| compound | symmetry | system | measured | functional | remark | theoretical smallest direct gap [eV] |
|---|---|---|---|---|---|---|
| MgSiO3 | - | (100) film, about 12 Å thick (on the ordered crystal's own axes) | - | HSEsol | - | 6.485 |
| tetragonal Pb₂Se₃Sn | No. 139 | (100) slab, 4.3 Å thick film | Pb2Se3Sn (alloy, Fm-3m): band gap = 0.1 eV (film, doped, 2 K, infrared Landau-level magneto-spectroscopy) | DFT-LDA | - | 1.321 |
| hexagonal MoSeTe | No. 186 | free-standing 2D crystal, 2L | - | HSE06@PBE | - | 1.312 |
| Si2GeSn | P3m1 | (11-20) surface, 6.2 Å film, hydrogen-capped | - | HSE06 hybrid DFT | - | 3.053 |
| monoclinic HgP₄ | No. 14 | (010) slab, 7.8 Å thick film | - | PBE0@PBE | - | 1.833 |
| monoclinic AsAuP₂Se₇ | No. 5 | free-standing 2D crystal, 2L | - | PBE+D3(BJ) | - | 0.255 |
| monoclinic Ga₂In₄SSe₅ | No. 8 | free-standing 2D crystal, 2L | - | HSE06@PBE | - | 1.899 |
| rhombohedral AgAuI₂ | No. 160 | (112̄0) slab, 9.1 Å thick film | - | PBE0@PBE | doubtful: the cells may differ in a second way, such as a distortion that only some of them made, so their differences needn't come from the stated change | 3.432 |